Benchmark for face-centered cubic Sc

Lattice constant a. In the lab it is 4.541 Å (diffraction). Calculations give 4.552 Å with DFT-PBEsol, 4.617 Å with DFT-PBE and 4.648 Å with DFT-r2SCAN.

Volume. Measurements give 23.41 Å³/atom (diffraction). Calculations give 25.38 Å³/atom with PET-MAD-S 1.6 (machine-learned potential), 23.56 Å³/atom with PET-OMAD-S (machine-learned potential), 24.71 Å³/atom with DFT-PBE, 23.57 Å³/atom with WC, 22.36 Å³/atom with DFT (LDA), 25.16 Å³/atom with DFT-r2SCAN, 24.8 Å³/atom with SCAN, 24.7 Å³/atom with PBE+SOC, 25.39 Å³/atom with revPBE, 24.72 Å³/atom with MACE-MPA-0 (machine-learned potential), 24.66 Å³/atom with PET-OMat-S (machine-learned potential), 23.58 Å³/atom with DFT-PBEsol, 24.89 Å³/atom with r²SCAN+rVV10 and 23.78 Å³/atom with AM05.